Q: What does HISS give for the (100) Pb2SeTe surface [I4_1/amd] (t_film = 9.4 Å)?
A: The computed band gap is 1.1 eV.
Experiment gives bulk PbSe0.5Te0.5 (alloy, Fm-3m) a band gap of 0.3 eV (300 K, optical gap).

Task: estimate the DFT-r2SCAN result for the (10-11) Yb5Si3 surface [P6_3/mcm] (t_film = 9.5 Å) (remark: doubtful).
Answer: density of states within about 0.2 eV of the Fermi energy 4.705 states/eV per atom

Q: What does DFT-PBEsol give for the (110) CrCoB surface [Fmmm] (t_film = 5.3 Å)?
A: The density of states within about 0.2 eV of the Fermi energy is 1.037 states/eV per atom, the spin polarisation in the vicinity of the Fermi level is 4.41 % and the highest spin moment of any atom is 1.255 μ_B.

Q: What does DFT-HSE06 give for the (110) Hf2ZrO surface [Pnna] (t_film = 9.4 Å)?
A: The work function φ is 3.3 eV.